{"formula": "MoSeTe", "sg": "P63mc", "case": "+1% biaxial strain in the (0001) plane", "xc": "B3PW91", "calculated VBM–CBM gap [eV]": 1.39}
{"formula": "Ge3Si3N8", "sg": "R-3m", "xc": "RPBE", "calculated VBM–CBM gap [eV]": 2.56}
{"formula": "layered hexagonal AlN", "sg": "P63/mmc", "case": "+0.75% biaxial strain in the (10-10) plane", "xc": "HSE06@PBE", "calculated VBM–CBM gap [eV]": 4.43, "experimental value": "unstrained AlN (wurtzite, P63mc): band gap = 5.9 eV (300 K)"}
{"formula": "NaAgO2", "sg": "C2/m", "case": "+1.5% shear strain between [010] and [100]", "xc": "vdW-DF-C09", "calculated VBM–CBM gap [eV]": 0.40}
{"formula": "Co2AgCu2", "sg": "R-3m", "xc": "vdW-DF", "calculated VBM–CBM gap [eV]": 0.00}
{"formula": "CoNiO2", "sg": "R-3m", "case": "-3.6% biaxial strain in the (0001) plane", "xc": "GGA-PBEsol", "calculated VBM–CBM gap [eV]": 0.00}
{"formula": "aluminum monophosphide (AlP)", "sg": "P63/mmc", "xc": "HSE", "calculated VBM–CBM gap [eV]": 1.56, "experimental value": "AlP (F-43m): band gap = 2.5 eV (300 K)"}
{"formula": "InAlSe3", "sg": "C2/m", "case": "+1.5% uniaxial strain along [100]", "xc": "HSE06@PBE", "calculated VBM–CBM gap [eV]": 0.84}
{"formula": "CuGaSSe", "sg": "Pmm2", "xc": "HSE03", "calculated VBM–CBM gap [eV]": 1.09, "experimental value": "CuGaSSe (I-42d): band gap = 2.08 eV (experimental value quoted from Samanta)"}
{"formula": "In3GaTe4", "case": "2D sheet, +3% biaxial strain in its plane", "xc": "HSE", "calculated VBM–CBM gap [eV]": 1.44}
{"formula": "vacancy-ordered double perovskite cesium hexachloroplatinate(IV)", "sg": "Fm-3m", "case": "+0.5% uniaxial strain along [111]", "xc": "GGA-PBEsol", "calculated VBM–CBM gap [eV]": 1.96, "experimental value": "unstrained Cs2PtCl6 (Fm-3m): optical gap = 2.16 eV (powder)"}
{"formula": "wurtzite GaP", "sg": "P63mc", "case": "-1% biaxial strain in the (10-10) plane", "xc": "LDA", "calculated VBM–CBM gap [eV]": 1.17, "experimental value": "GaP (P63mc): band gap = 2.19 eV (nanostructure, film, 10 K, photoluminescence excitation)"}
{"formula": "CuC5N3H4S", "sg": "P21", "xc": "PBE+D3", "calculated VBM–CBM gap [eV]": 1.25}
{"formula": "CsRbLi4Cl6", "sg": "C2/m", "xc": "HSE06@PBE", "calculated VBM–CBM gap [eV]": 6.42}
{"formula": "MoSSe", "sg": "Cm", "case": "+1.5% biaxial strain in the (100) plane", "xc": "vdW-DF2", "calculated VBM–CBM gap [eV]": 0.50, "experimental value": "MoSSe (P3m1): optical gap = 1.78 eV (film, 1 layer, 0 K, photoluminescence of the neutral exciton)"}
{"formula": "Ga2AlAs3", "sg": "I-4m2", "xc": "PBE0@PBE", "calculated VBM–CBM gap [eV]": 2.21}